Computed values

| crystal | symmetry | system | functional | remark | result | experiment |
|---|---|---|---|---|---|---|
| B1 ZnO | - | - | r²SCAN | - | band edge's slope at 300 K (conduction edge at a fixed lattice) -0.23 meV/K; band edge's zero point shift (conduction edge at a fixed lattice) -114 meV; band edge's shift at 300 K (conduction edge at a fixed lattice) -147 meV | - |
| cubic ordered Cd0.75Zn0.25Se | P-43m, #215 | - | r²SCAN | - | Frohlich mass (hole) 0.73 m_e; Frohlich mass (electron) 0.10 m_e | - |
| tetragonal AlInCu2Se4 | I-4, #82 | conduction-band electrons | r2SCAN+SOC | The undoped crystal's own electrons and holes change the coefficient by 10 μV/K or more up to 10¹⁸ per cm³ at 900 K, and the second set's often at heavier doping and lower temperature too. Those values hang on the gap, and on giving electrons and holes the same relaxation time. r2SCAN usually makes a gap too narrow. HSE06 gives these bands a gap of 1.42 eV | highest power factor over relaxation time (300 K) 1.2 ×10¹⁰ W/(m K² s); highest power factor over relaxation time (600 K) 3.4 ×10¹⁰ W/(m K² s); highest power factor over relaxation time (900 K) 6.4 ×10¹⁰ W/(m K² s) | - |
| hexagonal Cu4Hf3Si2 | P-62m, #189 | - | PBEsol+SOC | - | plasma energy (a) 2.3 eV; plasma energy (c) 2.3 eV | - |
| orthorhombic MgSiN2 | - | p-type transport | HSE06+SOC | - | Seebeck coefficient at 300 K (doping 1e+18 per cm³) 636 μV/K; Seebeck coefficient at 300 K (doping 1e+19 per cm³) 439 μV/K; Seebeck coefficient at 300 K (doping 1e+20 per cm³) 247 μV/K; Seebeck coefficient at 300 K (doping 1e+21 per cm³) 95 μV/K | - |
| orthorhombic BiP3O9 | C2221, #20 | conduction-band electrons | HSE06+SOC | - | Seebeck coefficient at 300 K (doping 1e+18 per cm³) -668 μV/K; Seebeck coefficient at 300 K (doping 1e+19 per cm³) -470 μV/K; Seebeck coefficient at 300 K (doping 1e+20 per cm³) -275 μV/K; Seebeck coefficient at 300 K (doping 1e+21 per cm³) -102 μV/K | - |
| tetradymite-type Bi2TeSe2 | - | - | r2SCAN+SOC | The undoped crystal's own electrons and holes change the coefficient by 10 μV/K or more up to 10¹⁹ per cm³ at 300 K, up to 10²⁰ at 600 K and up to 10²⁰ at 900 K, and the second set's often at heavier doping and lower temperature too. Those values, of which some even have their sign reversed, hang on the gap, and on giving electrons and holes the same relaxation time. r2SCAN usually makes a gap too narrow. HSE06 gives these bands a gap of 0.19 eV | undoped carriers of each sign (300 K) 5.9e+17 per cm³; undoped carriers of each sign (600 K) 6.5e+18 per cm³; undoped carriers of each sign (900 K) 2.4e+19 per cm³ | - |
| monoclinic NbInO4 | C2/m, #12 | conduction-band electrons | r2SCAN+SOC | - | Seebeck coefficient at 300 K (doping 1e+18 per cm³) -722 μV/K; Seebeck coefficient at 300 K (doping 1e+19 per cm³) -523 μV/K; Seebeck coefficient at 300 K (doping 1e+20 per cm³) -326 μV/K; Seebeck coefficient at 300 K (doping 1e+21 per cm³) -137 μV/K | - |
| monoclinic ordered Hg0.5Zn0.5Se | Cm, #8 | - | r2SCAN+SOC | The undoped crystal's own electrons and holes change the coefficient by 10 μV/K or more up to 10¹⁸ per cm³ at 600 K and up to 10¹⁹ at 900 K, and the second set's often at heavier doping and lower temperature too. Those values, of which some even have their sign reversed, hang on the gap, and on giving electrons and holes the same relaxation time. r2SCAN usually makes a gap too narrow. HSE06 gives these bands a gap of 0.84 eV | undoped Seebeck coefficient (third, 300 K) -491 μV/K; undoped Seebeck coefficient (third, 600 K) -250 μV/K; undoped Seebeck coefficient (third, 900 K) -174 μV/K | - |
| tetragonal PrOBr | P4/nmm, #129 | conduction-band electrons | r2SCAN+SOC | - | Seebeck coefficient at 300 K (doping 1e+18 per cm³) -658 μV/K; Seebeck coefficient at 300 K (doping 1e+19 per cm³) -461 μV/K; Seebeck coefficient at 300 K (doping 1e+20 per cm³) -273 μV/K; Seebeck coefficient at 300 K (doping 1e+21 per cm³) -108 μV/K | - |
| wurtzite CdTe | P63mc | at 300 K | r2SCAN+rVV10 | - | lattice thermal conductivity 3.9 W/(m K); isotopically pure lattice thermal conductivity 4.0 W/(m K); lattice thermal conductivity in 100 nm grains 2.1 W/(m K); lattice thermal diffusivity 3.4 mm²/s; isochoric heat capacity 1.17 MJ/(m³ K); heat capacity weighted anharmonic linewidth percent of frequency 3.0 | CdTe (F-43m): thermal conductivity 7.5 W/(m K) (300 K) |
| hexagonal La2O2S | P63/mmc, #194 | at T = 300 K | r²SCAN | - | cubic forces at classical thermal displacements percent of harmonic 15; four phonon percent of heat carrying phonons scattering 4; tunnelling percent of conductivity 2 | - |